DFT results

[MACE-MPA-0 (machine-learned potential)] monoclinic Li4Sr3SnSiN6 [Cm] (remark: without LO-TO splitting): ω_max(Γ) = 730 1/cm
[OFR2] tetragonal Zr5Cr [P4/mmm]: D(E) averaged from about 0.2 eV below to about 0.2 eV above EF = 1.365 states/eV per atom, spin polarization near EF = -21.49 %, maximum atom-resolved spin moment = 2.432 μB
[DFT (r2SCAN)] hexagonal PtAg5 [P-6m2]: D(E) averaged from about 0.2 eV below to about 0.2 eV above EF = 0.314 states/eV per atom, direction-averaged ωp = 7.739 eV, ħω_p,ab = 8.503 eV, Drude ħω_p (c-axis component) = 5.920 eV, direction-averaged resistivity scaling figure of merit (ρ0λ) = 9.351 10⁻¹⁶ Ω m², basal-plane ρλ = 7.674 10⁻¹⁶ Ω m²
[hybrid DFT (HSE06)] CuBC4N4 [P-43m] (remark: doubtful: it includes the strain energy of another functional's geometry): formation energy from the elements = 0.22 eV per atom
[r²SCAN+rVV10] trigonal Cs2LiInF6 [P-3m1]: calculated lowest direct bandgap = 6.587 eV
[MS0] tetragonal RhAg4 [I4/m], uniaxial [001] strain of +1.2%: mean atomic volume = 16.2 Å³ per atom
[PET-OMat-S (machine-learned potential)] NiCuAl2 [P4/mmm] (remark: without LO-TO splitting): ω_max(Γ) = 337 1/cm
[AM05] α-Ti [P63/mmc], +1% uniaxial strain along [11-20]: D(E) averaged from about 0.2 eV below to about 0.2 eV above EF = 1.147 states/eV per atom, ⟨vF⟩ = 2.659 10⁵ m/s, energy difference ΔE with respect to the unstrained lattice = 0.619 meV atom⁻¹, applied uniaxial stress (σ > 0 for tension) = 1.310 GPa
[SevenNet-0 (machine-learned potential)] Sr2ScTaO6 [P4/mmm]: formation energy from the elements = -3.21 eV per atom
[DFT-PBEsol] monoclinic TaAu2 [P2_1/m]: D(E) averaged from about 0.4 eV below to about 0.4 eV above EF = 0.593 states/eV per atom, Γ-point frequency of the computational cell's topmost phonon branch = 164.7 1/cm
[DFT-PBEsol] Cd5SnS4Se2 [P-3m1]: formation energy from the elements = -0.52 eV per atom
[PET-OMat-S (machine-learned potential)] hexagonal La3PdAl3Si2 [P-62m]: elastic stiffness coefficient c44 = 65.39 GPa, Poisson's ratio (Voigt–Reuss–Hill average) = 0.263, longitudinal wave velocity of the polycrystalline aggregate = 4.863 km/s, polycrystalline transverse sound velocity = 2.759 km/s, Debye temperature ΘD from the average sound velocity = 324.9 K
[DD-r²SCANH] monoclinic tin dioxide [C2/m]: calculated band gap = 4.80 eV [measured: SnO2 (rutile, P42/mnm): band gap 3.8 eV (powder, UV-vis-NIR diffuse reflectance)]
[DFT-PBEsol] cubic LuAl [Pm-3m], uniaxial [001] strain of +0.8%: D(E) averaged from about 0.2 eV below to about 0.2 eV above EF = 0.403 states/eV per atom, ⟨vF⟩ = 6.363 10⁵ m/s, energy difference ΔE with respect to the unstrained lattice = 0.122 meV atom⁻¹, applied uniaxial stress (σ > 0 for tension) = 0.247 GPa
[LDA (VWN)] hexagonal Zr3Ti3CuSe2 [P-62m]: D(E) averaged from about 0.2 eV below to about 0.2 eV above EF = 0.576 states/eV per atom
[DFT (LDA)] In3Ga2B2P7 [R3m] (remark: doubtful: it includes the strain energy of another functional's geometry): formation energy from the elements = -0.02 eV per atom